First-principles data

[GGA-PBEsol] cubic aluminium nitride(110) slab (F4̄3m), thickness t = 18.6 Å: ionisation energy = 5.72 eV [lab value: AlN (P63mc): ionisation energy 9.5 eV (air-exposed epitaxial film, unchanged after sputter and anneal, synchrotron ARUPS)]
[WC] trigonal PbBrI (P3m1), two-dimensional crystal, 2 ML (remark: doubtful): ionisation energy = 6.60 eV
[GGA-PBE] SnGeS2 (Cm), (010) surface, 5.9 Å film: ionisation energy = 4.67 eV
[HSE06@PBE] orthorhombic TaNbO₅(100) slab (Pmn2₁), thickness t = 9.6 Å: ionisation energy = 7.36 eV
[LAK] orthorhombic SnSi₂Ge₃(010) slab (Imm2), H-capped slab of thickness 18.2 Å: ionisation energy = 4.28 eV
[r2SCAN+rVV10] SnGeBi4S8 (C2/m), sheet, 2 layers: ionisation energy = 6.13 eV
[GGA-PBEsol] Mg4S2SeTe (P3m1), (11-20) surface, 8.4 Å film: ionisation energy = 5.80 eV
[GGA-PBE] MgCdZn2O4 (P3m1), (11-20) surface, 6.7 Å film: ionisation energy = 5.71 eV
[r2SCAN+D3(BJ)] rhombohedral Al₂SeS (R3m), two-dimensional crystal, 3 ML (remark: doubtful): ionisation energy = 5.94 eV
[GGA-PBEsol] rhombohedral InGaSbAs(112̄0) slab (R3m), thickness t = 8.6 Å: ionisation energy = 4.74 eV
[GGA-PBEsol] trigonal LiGaS₂ (lithium gallium disulfide) (P3̄m1), (101̄0) surface, thickness t = 15.3 Å: ionisation energy = 6.30 eV
[DFT-LDA] A-type scandium sesquioxide(0001) slab, thickness t = 22.2 Å: ionisation energy = 7.29 eV
[GGA-PBE] trigonal C₂Si(112̄0) slab (P3m1), thickness t = 8.8 Å: ionisation energy = 4.92 eV
[HSE] rhombohedral Sn₂SSe(112̄0) slab (R3̄m), thickness t = 4.1 Å: ionisation energy = 5.23 eV
[r²SCAN] TiSnSe4 (Imma), (110) surface, 5.2 Å film: ionisation energy = 5.80 eV
[PBEsol+D3(BJ)] rhombohedral AlBN₂(112̄0) slab (R3m), thickness t = 8.5 Å: ionisation energy = 5.07 eV
[WC] trigonal SrAl₂Si₂(112̄0) slab (P3̄m1), thickness t = 10.4 Å: ionisation energy = 3.57 eV
[RPBE+D3] tetragonal SiS₂ (silicon(IV) sulfide) (P4₂/nmc), two-dimensional crystal, 3 ML: ionisation energy = 5.54 eV
[LDA+SOC] rhombohedral BiSbSTe₂ (R3m), two-dimensional crystal, 2 ML (remark: doubtful): ionisation energy = 5.08 eV
[PBE+D3(BJ)] hexagonal WS₂ (tungsten(IV) sulfide) (P6₃/mmc), two-dimensional crystal, 5 ML: ionisation energy = 5.05 eV [lab value: WS2 (R3m): ionisation energy 5.74 eV (film, 1 layer)]
[r²SCAN] tetragonal germanium(IV) oxide(101) slab, thickness t = 7.3 Å: ionisation energy = 7.64 eV
[r2SCAN+rVV10] orthorhombic In₃P₂Sb(100) slab (Imm2), thickness t = 8.7 Å: ionisation energy = 5.23 eV
[GGA-PBEsol] PdSeS (Pca21), (010) surface, 11.4 Å film: ionisation energy = 4.46 eV
[HSE06@PBE] Ga2AlP3 (P3m1), (11-20) surface, 3.8 Å film: ionisation energy = 6.19 eV